Simulation summary

Ba₃HfO₉Sn₂ (P4/mmm) by MACE-MPA-0 (machine-learned potential) => cell volume per atom 14.7 Å³/atom
Cu₂Mg (Fd3̄m), at 5 GPa by DFT-PBE => cell volume per atom 14.0 Å³/atom; vs lab value: Cu2Mg (Fd-3m) at ambient pressure: volume = 14.42 Å³/atom (diffraction)
AlSb (R3̄m) by DFT-PBEsol => lowest q = 0 optical phonon frequency ν_opt (minus sign if imaginary) 60.54 1/cm
GaIn₆Sb₇ (R3m) by DFT-PBE => cell volume per atom 35.6 Å³/atom
In₃N₄Tl (P3m1) by GFN1-xTB (tight binding) (remark: without LO-TO splitting) => highest phonon wavenumber at q = 0 (without LO–TO splitting) 455 1/cm
zinc-blende FeN, +0.5% biaxial strain in the (001) plane by DFT-r2SCAN => lowest q = 0 optical phonon frequency ν_opt (minus sign if imaginary) 654.3 1/cm
N₄Nb₃Ta (Pmm2) by DFT-PBEsol => cell volume per atom 10.7 Å³/atom
RuSi (P6₃/mmc), started as wurtzite by MACE-MPA-0 (machine-learned potential) => E − E(P213) 570.4 meV per atom
TiBiFe2O6 (R3), +2.4% uniaxial strain along [1-100] by DFT-PBEsol (remark: not the ground state; doubtful: the result may have an error that comes from the set-up or the analysis) => maximum first-shell Fe–neighbour separation r_max 2.204 Å
AlB₄GaN₆ (Pm), -2% biaxial strain in the (001) plane by DFT-PBEsol => cell volume per atom 7.2 Å³/atom
FeNi₇ (Cmmm), -1.2% uniaxial strain along [001] by DFT-PBEsol => mean density of states in a window of roughly ±0.2 eV centred on EF 1.253 states/eV per atom, electron spin polarization in an energy window around EF -72.92 %, maximum local spin moment 2.736 μ_B, elastic strain energy 1.494 meV per atom, tension-positive uniaxial stress -3.759 GPa
3R-S₂Ta (R3m), at 2 GPa by r2SCAN+rVV10 => cell volume per atom 18.8 Å³/atom; vs lab value: S2Ta (Fmm2) at ambient pressure: volume = 35.06 Å³/atom (diffraction)
Al₂MgO₆Si (P3̄m1), -3% biaxial strain in the (0001) plane by LDA (VWN) => calculated smallest valence-to-conduction band gap at the same k-point 2.346 eV
Mg4Sb2Se (P4/mmm) by PET-OMat-S (machine-learned potential) (remark: doubtful: the cell is unstable against strain in DFT) => C11 79.18 GPa, C12 14.54 GPa, C13 16.78 GPa, C33 101.8 GPa, C44 21.50 GPa
NaSnSb (P63mc) by RPBE => C33 23.40 GPa, C44 9.22 GPa, Poisson's ratio (Voigt–Reuss–Hill average) 0.276, longitudinal wave velocity of the polycrystalline aggregate 2.936 km/s, vt (polycrystal) 1.632 km/s, Debye temperature from elastic constants 166.3 K
CMn₃Zn (Pm3̄m), spins alternating (111) planes by DFT-PBEsol => magnetization M 0.00 Bohr magnetons per atom; vs lab value: CMn3Zn (perovskite, Pm-3m): saturation moment per atom = 0.6 μB
AgInTe₂ (R3m) by DFT-r2SCAN (remark: doubtful: it includes the strain energy of another functional's geometry) => formation enthalpy -0.31 eV/atom; vs lab value: AgInTe2 (I-42d): formation enthalpy = -123 kJ/mol, or -0.3187 eV/atom
AlInO₃ (P6₃/mmc) by DFT-PBE => calculated smallest valence-to-conduction band gap at the same k-point 2.454 eV
B2 CoAl (Pm-3m), at 10 GPa by DFT (LDA) => mean density of states in a window of roughly ±0.2 eV centred on EF 0.369 states/eV per atom, mean Fermi velocity ⟨vF⟩ 3.544 10⁵ m/s
CGe (P3m1), -1.5% biaxial strain in the (0001) plane by DFT-PBEsol => lowest q = 0 optical phonon frequency ν_opt (minus sign if imaginary) 56.92 1/cm, one-third of the trace of the high-frequency dielectric tensor 7.932, zero-frequency electronic refractive index (directional average) 2.816, optical birefringence (extraordinary minus ordinary) 0.085
InAl3P4 (Pm), at 1.5 GPa by GLLB-SC => average electron effective mass 0.33 m₀
MgTiO3 (C2/m) by WC => calculated smallest valence-to-conduction band gap at the same k-point 3.769 eV; vs lab value: MgTiO3 (geikielite, R-3): band gap = 3.7 eV
PdRuSi₄ (R3̄m) by DFT-PBE => formation enthalpy -0.22 eV/atom
NNb (Fm3̄m) by DFT-PBE => mean density of states in a window of roughly ±0.2 eV centred on EF 0.501 states/eV per atom, mean Fermi velocity ⟨vF⟩ 8.147 10⁵ m/s, G_VRH 124.3 GPa, Hill Young's modulus EH 328.9 GPa, E − E(I41md) 148.3 meV per atom, Poisson's ratio (Voigt–Reuss–Hill average) 0.323; vs lab value: shear modulus = 165 GPa (Voigt average of elastic constants measured by neutron scattering), Young's modulus = 360 GPa (cubic, 298 K), Poisson's ratio = 0.26 (sound velocity)
Al₁₀MoW (P312), -2% biaxial strain in the (10-10) plane by DFT-PBE => cell volume per atom 15.0 Å³/atom
Cl₄Cs₆O (R3̄c), +1% biaxial strain in the (0001) plane by DFT-PBE => cell volume per atom 41.4 Å³/atom; vs lab value: unstrained Cl4Cs6O (R-3c): volume = 38.18 Å³/atom (diffraction)
InO₃Sc (R32), +2% biaxial strain in the (0001) plane, other dimensions held by DFT-PBE => average electron effective mass 0.33 m₀
C₂MoSi (P3m1) by DFT-PBEsol => mean density of states in a window of roughly ±0.2 eV centred on EF 0.428 states/eV per atom
Bi₃Sb (Cm) by rSCAN (remark: doubtful) => mean density of states in a window of roughly ±0.2 eV centred on EF 0.064 states/eV per atom
wurtzite GaSb, -1% biaxial strain in the (0001) plane by DFT-r2SCAN => calculated smallest valence-to-conduction band gap at the same k-point 0.551 eV; vs lab value: GaSb (P63mc): band gap = 0.84 eV (nanostructure, monochromated valence EELS onset)
GaIn₃O₈Zn₂ (R3̄m), -1.2% biaxial strain in the (0001) plane by HSE06@PBE => calculated energy gap 3.06 eV
Ge₂Sc₂Te₅ (P3m1), P3m1 order with 14% unlike pairs by rev-vdW-DF2 => mean density of states in a window of roughly ±0.4 eV centred on EF 0.214 states/eV per atom, ΔE vs. P3̄m1 order -9.722 meV per atom